trigonal silicon dicarbide(112̄0) slab (P3̄m1), 7.3 Å thick film by WC -> vacuum work function 4.7 eV
InAlAsSb (R3m) by r2SCAN+D4 -> calculated bandgap 0.0 eV
β-InGaO₃(001) slab, 17.7 Å thick film by DFT-PBEsol -> E_vac − E_VBM 6.5 eV
CoTe2 (Pa-3), (110) surface, 4.4 Å film by PET-OMAD-S (machine-learned potential) -> surface energy γ 0.8 J/m^2
Bi2Sb2Se3Te3 (Cm), sheet, 1 layer by PBE+D3(BJ) (remark: doubtful) -> electron affinity χ 4.7 eV
froodite (Bi₂Pd) by DFT-r2SCAN -> average DOS within approximately ±0.2 eV of the Fermi level 0.365 states/eV per atom
wurtzite cadmium(II) oxide (P6₃mc) by DFT-PBEsol -> V/N 16 Å3/atom [measured: CdO (Fm-3m): volume = 12.94 Å³/atom (diffraction)]
CdZnO2 (P3m1), Ga substituting for Zn, under -0.75% of biaxial strain in the (0001) plane (on the ordered crystal's own axes), 1 in 9 by DFT (LDA) (remark: doubtful: it includes the strain energy of another functional's geometry) -> substitutional energy -1.1 eV